Computed values

Crystal, Space group, System, Theory, Remark, Result, expt.
SnSiO4, Pmn21, -, DFT-PBEsol, without LO-TO splitting, highest optical phonon frequency at Γ 863 cm-1, -
YCuOS, Pmm2, "biaxial ε_∥ = +2.4%, (001) plane", DFT-PBE, -, volume 17.7 A^3/atom, -
Cd2SnS2Se, P3m1, -, DFT-PBE, -, volume 28.5 A^3/atom, -
Al3As2Sb, I-4m2, "under biaxial strain of +2% in the (001) plane, other dimensions fixed", DFT (LDA), -, strain energy 8.869 meV per atom; average of the two in-plane principal stresses (tension taken as positive) 2.810 GPa, -
WSeTe, -, "2D slab, both in-plane lattice constants changed by +1%", CHGNet 0.3.0 (machine-learned potential), -, strain energy 1.954 meV per atom; mean in-plane 2D stress (positive = tensile) 0.922 N/m, -
Sr2Zr2P3Cl3, Amm2, -, DFT-PBE, -, E_f -1.39 eV/atom, -
GaAlBN3, Cmcm, -, rev-vdW-DF2, -, harmonic mean of the directional hole effective masses 0.940 m0, -
β-CsCl, -, "biaxial ε_∥ = +1%, (001) plane", PET-OMAD-S (machine-learned potential), -, strain energy 0.862 meV per atom; average of the two in-plane principal stresses (tension taken as positive) 0.320 GPa, -
AlBi2FeO6, R3, -, DFT-PBEsol, -, E_f -1.72 eV/atom, -
monoclinic NiP2, C2/c, "under biaxial strain of +1.6% in the (100) plane, other dimensions fixed", DFT (LDA), without LO-TO splitting, highest optical phonon frequency at Γ 445 cm-1, -
rock-salt PbTe, -, "biaxial ε_∥ = -1.5%, (110) plane", DFT-PBE, -, volume 34.6 A^3/atom, "unstrained PbTe (Fm-3m): volume = 33.36 Å³/atom (120 K, diffraction)"
PbHgTe2, R-3m, -, DFT-PBE, -, volumetric mass density 8.629 g/cc; mean distance to the closest neighbouring atom 3.142 Å; lattice constant a 4.503 Å; unit cell dimension c 21.79 Å; average of the 6 shortest interatomic distances from the Hg site 3.112 Å, -
Li4H3O3Br, P21/m, -, LAK, -, calculated band-gap energy 5.01 eV, -
Li4In2GaAs, R-3m, -, WC, doubtful, DOS near E_F (about ±0.2 eV) 0.307 states/eV per atom, -
Ba2Hf2Se3Te3, P-6m2, external pressure of 2 GPa, DFT-PBEsol, -, volume 28.9 A^3/atom, -
NiPdRh4S8, F-43m, "biaxial ε_∥ = +1.2%, (001) plane", DFT-PBEsol, -, calculated band-gap energy 0.00 eV, -